1. HfTiMo₂Si₄ (space group #25), at 3 GPa: r2SCAN lattice parameter a 3.161 Å, unit-cell parameter b 7.882 Å, c lattice constant 4.845 Å, ρ_calc 7.301 g cm⁻³, average nearest-neighbor distance ⟨dNN⟩ 2.575 Å, minimum first-shell coordination distance d_min of Hf 2.679 Å
2. rutile WO2 (space group P42/mnm), at 3 GPa: OFR2 average volume per atom 11 Å³/atom; vs expt.: WO2 (P21/c) at ambient pressure: volume = 11.09 Å³/atom (diffraction)
3. C₃H₃BrO₂ (space group #36), at 3 GPa: r2SCAN+D3(BJ) optical absorption threshold at 10 per micron 3.007 eV, reflectivity R(λ = 589 nm) 13.45 %, 589 nm refractive index 2.158, k at 589 nm 0.000, 193 nm refractive index 1.871, k at 193 nm 0.832
4. Tl₂SeCl₄Br₂ (space group #139), +3% biaxial strain in the (001) plane: HSE06 conduction-band effective mass 0.52 m₀
5. Sc₃InAl₂N₆ (space group #38): B1WC calculated minimum direct energy gap 1.851 eV
6. RbCl₂ (space group #139), +3% biaxial strain in the (110) plane: HISS calculated VBM–CBM gap 5.2 eV
7. TaCo₂B₄ (space group #71): AM05 ΔHf -0.7 eV per atom
8. Au₂HgSiS₂Se₂ (space group #42), on the lattice of Ag2HgSiS2Se2: TASK calculated minimum direct energy gap 0.258 eV
9. Zr₆AlCrO₂ (space group #38): SCAN+rVV10 density of states N(E) averaged over approximately EF ± 0.2 eV 0.699 states/eV per atom
10. PtCu3 (space group Pmm2): PBEsol (remark: doubtful) average electron speed at the Fermi level 6.312 10⁵ m/s
11. Ti5Co4Al (space group P4/mmm), -1% biaxial strain in the (110) plane: PBEsol lattice parameter a 2.875 Å, c lattice constant 15.96 Å, ρ_calc 6.321 g cm⁻³, average nearest-neighbor distance ⟨dNN⟩ 2.533 Å, minimum first-shell coordination distance d_min of Al 2.811 Å, maximum first-shell bond length around aluminum 2.875 Å
12. CdSb₂ (space group #164): PBEsol density of states N(E) averaged over approximately EF ± 0.2 eV 0.411 states/eV per atom, average electron speed at the Fermi level 8.838 10⁵ m/s